intermetallic Pt8Ga (space group I4/mmm); GFN1-xTB (tight binding) (remark: without LO-TO splitting); maximum zone-center phonon frequency (no LO-TO splitting): 139 cm⁻¹
AlB4N5 (space group I-4), +4.5% biaxial strain in the (001) plane, other dimensions held; r²SCAN; ΔE vs. the undeformed cell: 61.32 meV/atom; average in-plane normal stress (+ tensile, − compressive): 30.39 GPa
intermetallic Mn2CoAl (space group F-43m), uniaxial strain ε = -0.5% along [001]; PBEsol+DMFT; largest lasting magnetic moment of any d shell in the paramagnetic regime: 3.144 Bohr magnetons; maximum short-time (τ = 0) d-shell moment: 3.405 Bohr magnetons
cubic BAs (space group F-43m), uniaxial strain ε = +1.5% along [001]; HISS (remark: without LO-TO splitting); maximum zone-center phonon frequency (no LO-TO splitting): 736 cm⁻¹; vs experimental value: unstrained BAs (zinc blende, F-43m): highest zone-centre phonon 698 cm⁻¹ (single crystal, 294 K, Raman spectroscopy)
zirconium tantalum aluminum carbide (ZrTa2AlC2) (space group P6_3/mmc); MS2; density of electronic states g(E) within roughly 0.4 eV on either side of the Fermi level: 0.281 states/eV per atom
CaGeO (space group P4/nmm), with the lattice vectors of CaGeN; r²SCAN; average nearest-neighbor distance ⟨dNN⟩: 2.150 Å; mean first-shell distance at the O site: 2.136 Å
KRhTe2 (space group R-3m); PBEsol; lowest ω_opt(Γ) (< 0 if imaginary): 86.00 cm⁻¹
Nb4GePN2 (space group P-6m2); PBEsol; bulk modulus K: 225 GPa
chalcopyrite AgAlS2; r²SCAN; formation enthalpy: -0.93 eV/atom
strontium beryllium phosphide (SrBe2P2) (space group P-3m1); PBEsol; harmonic mean of the directional hole effective masses: 0.273 m0; polycrystalline shear modulus in the Voigt-Reuss-Hill approximation: 54.25 GPa; Hill Young's modulus EH: 132.8 GPa; C11: 165.3 GPa; C12: 29.93 GPa
AuIn2Ga (space group R3m); PBEsol; Debye temperature from elastic constants: 125.9 K
MgZnSSe (space group R3m), under an applied pressure of 1.5 GPa; HISS; calculated energy band gap: 3.27 eV